{"formula": "GePtZr", "sg": "F-43m", "xc": "PET-OMAD-S (machine-learned potential)", "longitudinal speed of sound in a polycrystal [km/s]": 4.683, "transverse speed of sound in a polycrystal [km/s]": 2.381, "elastic Debye temperature [K]": 296.6}
{"formula": "half-Heusler CoSbTi", "xc": "PET-OMAD-S (machine-learned potential)", "longitudinal speed of sound in a polycrystal [km/s]": 5.658, "transverse speed of sound in a polycrystal [km/s]": 3.053, "elastic Debye temperature [K]": 399.2, "experiment": "longitudinal speed of sound = 5.699 km/s, transverse speed of sound = 3.23 km/s (half-Heusler, ceramic), Debye temperature = 416 K (polycrystal, from elastic constants, from speeds of sound)"}
{"formula": "rock-salt TaC", "sg": "Fm-3m", "xc": "PET-OMAD-S (machine-learned potential)", "longitudinal speed of sound in a polycrystal [km/s]": 5.934, "transverse speed of sound in a polycrystal [km/s]": 3.267, "elastic Debye temperature [K]": 488.4, "experiment": "Debye temperature = 572 K (NaCl type, from elastic constants)"}
{"formula": "OsZr", "sg": "Pm-3m", "xc": "PET-MAD-S 1.6 (machine-learned potential)", "longitudinal speed of sound in a polycrystal [km/s]": 4.530, "transverse speed of sound in a polycrystal [km/s]": 2.372, "elastic Debye temperature [K]": 304.2}
{"formula": "Ba3Cd2Zn", "sg": "P-3m1", "xc": "LDA", "longitudinal speed of sound in a polycrystal [km/s]": 2.907, "transverse speed of sound in a polycrystal [km/s]": 1.660, "elastic Debye temperature [K]": 171.6}
{"formula": "HfN4Zr3", "sg": "Pm-3m", "xc": "GGA-PBEsol", "longitudinal speed of sound in a polycrystal [km/s]": 7.411, "transverse speed of sound in a polycrystal [km/s]": 4.275, "elastic Debye temperature [K]": 622.8}
{"formula": "perovskite KZnF3", "sg": "Pm-3m", "xc": "GGA-PBEsol", "longitudinal speed of sound in a polycrystal [km/s]": 5.678, "transverse speed of sound in a polycrystal [km/s]": 3.022, "elastic Debye temperature [K]": 423.6, "experiment": "longitudinal speed of sound = 5.733 km/s (cubic perovskite, 295 K, isotropic Hill average of measured single-crystal elastic constants, ultrasonic pulse), transverse speed of sound = 3.121 km/s (cubic perovskite, 295 K, isotropic Hill average of measured single-crystal elastic constants, ultrasonic pulse), Debye temperature = 437 K (from elastic constants, quoted as experimental)"}
{"formula": "wurtzite AlN", "sg": "P63mc", "case": "-1.2% uniaxial strain along [1-100]", "xc": "GGA-PBEsol", "longitudinal speed of sound in a polycrystal [km/s]": 10.59, "transverse speed of sound in a polycrystal [km/s]": 6.053, "elastic Debye temperature [K]": 916.8, "experiment": "unstrained AlN (P63mc): Debye temperature = 1150 K (298 K); unstrained AlN (wurtzite, P63mc): longitudinal speed of sound = 10127 m/s, transverse speed of sound = 6333 m/s"}
{"formula": "RuSiW", "sg": "F-43m", "xc": "GGA-PBEsol", "longitudinal speed of sound in a polycrystal [km/s]": 5.738, "transverse speed of sound in a polycrystal [km/s]": 2.813, "elastic Debye temperature [K]": 373.2}
{"formula": "AsFe4Nb4Sb3", "sg": "P-43m", "xc": "GGA-PBEsol", "longitudinal speed of sound in a polycrystal [km/s]": 5.965, "transverse speed of sound in a polycrystal [km/s]": 3.226, "elastic Debye temperature [K]": 421.0}
{"formula": "epsilon-FeSi", "sg": "P213", "case": "at 4 GPa", "xc": "GGA-PBEsol", "longitudinal speed of sound in a polycrystal [km/s]": 8.452, "transverse speed of sound in a polycrystal [km/s]": 4.923, "elastic Debye temperature [K]": 741.9, "experiment": "FeSi (P213) at ambient pressure: Debye temperature = 690 K (from elastic constants, ultrasonic elastic constants)"}
{"formula": "LaPbSn2", "sg": "P4/mmm", "xc": "WC", "longitudinal speed of sound in a polycrystal [km/s]": 3.336, "transverse speed of sound in a polycrystal [km/s]": 1.790, "elastic Debye temperature [K]": 196.3}